| compound | case | measured | method | calculated Eg (direct) [eV] |
|---|---|---|---|---|
| coesite (silica) | ε_biax = -0.8% in the (010) plane | unstrained SiO2 (P42/mnm): optical gap 8.75 eV (single crystal, 290 K, optical absorption threshold) | GW (G₀W₀@r2SCAN) | 9.231 |